Calculated properties

With BLYP, we obtain for perovskite KMgF3 an E_form of -3.4 eV per atom.
With AM05, we obtain for cementite-type Pd3Si a V/N of 14 Å^3/atom.
With rev-vdW-DF2, we obtain for B2 CoAl (Pm-3m) an orientation-averaged shear modulus G of 121 GPa, a polycrystalline Young's modulus E of 299 GPa, an aggregate Poisson's ratio of 0.233, a c11 of 312 GPa, a c12 of 124 GPa and a c13 of 124 GPa. In the lab, it shows a Young's modulus of 294 GPa (B2).
Calculations on alpha-NbO2 (I41/a) with LAK yield a computed lowest direct bandgap of 1.00 eV.
With revPBE, we obtain for γ-CuCl a high-frequency relative permittivity of 4.96. As measured, CuCl (F-43m) has an electronic permittivity of 3.61.
With r²SCAN+D4, we obtain for CoP2 (P21/c) an E_form of -0.6 eV per atom.
With PBE0, we obtain for CaSnSiO5 (C2/c) a static k value of 17. When it is measured, the static permittivity is 11.4 (polycrystal, microwave dielectric measurement).
Calculations on Cs2Hg6S7 (P42nm) (lattice parameters and atomic positions from r2SCAN+rVV10) with DD-r²SCANH with spin-orbit coupling yield a computed lowest direct bandgap of 1.79 eV. Experimentally, Cs2Hg6S7 (P42nm) has a band gap of 1.64 eV (direct).
With DFT-LDA, we obtain for zincite (ZnO) a P-wave velocity of 6.06 km s⁻¹, a S-wave velocity V_S of 2.68 km s⁻¹ and a Θ_D of 400 K. Measurements on it find a longitudinal speed of sound of 5.96 km/s (Voigt-Reuss-Hill average of measured elastic constants), a transverse speed of sound of 2945 m/s, or 2.945 km/s (wurtzite) and a Debye temperature of 415.8 K (wurtzite, single crystal, 293 K, from elastic constants, ultrasonic pulse).
Calculations on chalcopyrite AgAlS2 (I-42d) (on the r2SCAN structure) with r²SCAN0 yield a computed lowest direct bandgap of 4.19 eV. Experimentally, it has a band gap of 3.13 eV (chalcopyrite).
Calculations on K3Cr2P3S12 (P21/c) with PBE+U (remark: it relaxed far from the starting structure) yield an E_form of -0.8 eV per atom.
Calculations on cubic perovskite SrTiO3 with HSE06+D3 (remark: the highest polar mode's) yield a TO phonon frequency at Γ of 563 1/cm.
With r²SCANh, we obtain for tetragonal CsAuI3 perovskite (I4/mmm) a computed lowest direct bandgap of 1.26 eV. Experimentally, it has a band gap of 1.31 eV (mixed-valence double perovskite, direct).
Calculations on Th3P4-type Nd3Te4 with rVV10 (remark: 4f moments left out) yield a total magnetic moment per atom of 0.0 μ_B/atom.
With vdW-DF3-opt2, we obtain for beta-AgI (P63mc) an E_form of -0.2 eV per atom. Experiment gives AgI (P63mc) a formation enthalpy of -14.91 kcal/mol (iodargyrite, 298 K).
With HSE06+D3, we obtain for Mg3(BO3)2 (Pnnm) a computed lowest direct bandgap of 7.88 eV.
With HSE06+D3, we obtain for C14 YOs2 (P63/mmc) a unit cell dimension a of 5.175 Å and a unit-cell parameter c of 8.858 Å. Measurements on it find a = 5.307, c = 8.79 Å (hexagonal Laves C14, MgZn2-type, 300 K, powder XRD).
Calculations on Heusler Pd2HfAl with HSE06+D3 yield a Θ_D of 203 K. In experiments on it, the Debye temperature is 182 K (polycrystal, calorimetric, T³ term of the low-temperature heat capacity).
Calculations on hexagonal ReB2 (P63/mmc) with revPBE yield an orientation-averaged shear modulus G of 268 GPa, a polycrystalline Young's modulus E of 634 GPa, an aggregate Poisson's ratio of 0.181, a c11 of 624 GPa, a c12 of 153 GPa and a c13 of 120 GPa. In experiments on ReB2 (P63/mmc), the shear modulus is 273 GPa (hexagonal ReB2 type, 295 K, resonant ultrasound spectroscopy), the Young's modulus is 712 GPa (polycrystal, nanoindentation), the Poisson's ratio is 0.163 (polycrystal, 300 K, resonant ultrasound spectroscopy), the C11 is 674 GPa (hexagonal ReB2 type, 295 K, resonant ultrasound spectroscopy), the C12 is 192 GPa (hexagonal ReB2 type, 295 K, resonant ultrasound spectroscopy) and the C13 is 185 GPa (295 K, resonant ultrasound spectroscopy).
With r²SCAN+D3, with HSE06's ε∞, we obtain for MgFe2O4 (Imma) (remark: D3 may have made this false) a static k value of 16. As measured, MgFe2O4 (spinel, Fd-3m) has a static permittivity of 9.66 (real part at 4.55 GHz).
Calculations on omeiite (OsAs2) with B3LYP yield an E_form of -0.2 eV per atom.
Calculations on Ta2AlC MAX phase (P63/mmc) with vdW-DF3-opt2 (remark: without LO-TO splitting) yield a top zone-centre optical mode of 668 1/cm.
Calculations on pyrophanite (MnTiO3) (R-3) with revPBE+D3 (remark: D3 may have made this false; without LO-TO splitting) yield a top zone-centre optical mode of 638 1/cm. In the lab, it shows a highest zone-centre phonon of 684 cm⁻¹ (ilmenite, ceramic, 300 K, Raman spectroscopy).
With HSE06+D3, we obtain for CrBr3 (R-3) (remark: D3 may have made this false) a total magnetic moment per atom of 0.8 μ_B/atom. In experiments on it, the saturation moment per atom is 0.75 μB (BiI3 type, saturation magnetization, easy axis c).
Calculations on α-Tl with HSEsol yield a unit cell dimension a of 3.486 Å and a unit-cell parameter c of 5.408 Å. In the lab, it shows a = 3.456 Å (α hexagonal).
Calculations on BaH2 (Pnma) with r2SCAN meta-GGA yield a V/N of 19 Å^3/atom. Measurements on it find a volume of 18.54 Å³/atom (diffraction).
Calculations on tetragonal Na3PS4 (P-421c) with r2SCAN meta-GGA yield a cohesive energy per atom of 3.36 eV per atom.
Calculations on orthorhombic Al2W3O12 with RPBE yield a V/N of 16 Å^3/atom.
With r²SCAN0, we obtain for rock-salt CrN an orientation-averaged shear modulus G of 226 GPa, a polycrystalline Young's modulus E of 538 GPa, an aggregate Poisson's ratio of 0.189, a c11 of 661 GPa, a c12 of 102 GPa and a c13 of 102 GPa. Experiment gives it a Young's modulus of 400 GPa (298 K). Experiment gives CrN (Fm-3m) a Poisson's ratio of 0.22 (film) and a C11 of 540 GPa (film, X-ray diffraction strain analysis of a polycrystalline coating).
With HSE06+D3, we obtain for marcasite-type RuP2 (Pnnm) a unit cell dimension a of 5.050 Å, a b-axis lattice constant of 5.822 Å and a unit-cell parameter c of 2.818 Å. Experiment gives RuP2 (Pnnm) a = 5.117, b = 5.891, c = 2.871 Å (diffraction, on the paper's own axes).
With RPBE, we obtain for spinel ZnCr2S4 a c33 of 121 GPa, a c44 of 44.5 GPa and a c66 of 44.5 GPa.
With rev-vdW-DF2, we obtain for Tl2TeI6 (P21/c) a unit cell dimension a of 7.726 Å, a b-axis lattice constant of 8.283 Å, a unit-cell parameter c of 13.625 Å and a unit cell parameter beta of 123.77 °. Experiment gives it a = 7.765, b = 8.174, c = 13.756 Å (X-ray powder diffraction, on the paper's own axes).